crystal; symmetry; system; theory; remark; result; expt.
monoclinic Ge3 Pb1 Si3 Sn1; Pm; -; GAM; without LO-TO splitting; top zone-centre optical mode 346 1/cm; -
Ba2CaPb3S6; C2/m; -; DFT-PBEsol; -; conduction-band effective mass 0.28 mₑ; -
cubic ReO3; Pm-3m; +0.5% strain applied along the [111] axis; MS-B86bl; -; cell volume per atom 14 Å³ per atom; unstrained ReO3 (Pm-3m): volume = 13.02 Å³/atom (diffraction)
tetragonal intermetallic BaLa2Cd; P4mm; -; DFT-PBEsol; -; "in-plane ρλ product 12.72 10⁻¹⁶ Ω m²; c-axis resistivity scaling figure of merit (ρ0λ) 18.25 10⁻¹⁶ Ω m²; Voigt-Reuss-Hill Poisson ratio ν_VRH 0.249; longitudinal wave velocity of the polycrystalline aggregate 2.642 km/s; transverse wave speed cT in a polycrystalline solid 1.527 km/s; Debye temperature from elastic constants 153.7 K"; -
LaCuAl2Ga; Fmm2; -; DFT-HSE06; -; calculated band gap 0.0 eV; -
trigonal cesium potassium lead fluoride CsKPbF6; P3m1; biaxial ε∥ = -1%, (0001) plane; OFR2; -; "strain energy 0.515 meV per atom; average in-plane stress (tensile positive) -0.512 GPa"; -
tetragonal intermetallic MoRuHg; I4mm; fixed MoRuAu cell; DFT-PBEsol; -; lowest optical-branch frequency at the BZ center (negative for an imaginary mode) 158.8 1/cm; -
tetragonal intermetallic SrCa2LaNi; P4/mmm; -; HISS; -; density of states within about 0.2 eV of the Fermi energy 0.542 states/eV per atom; -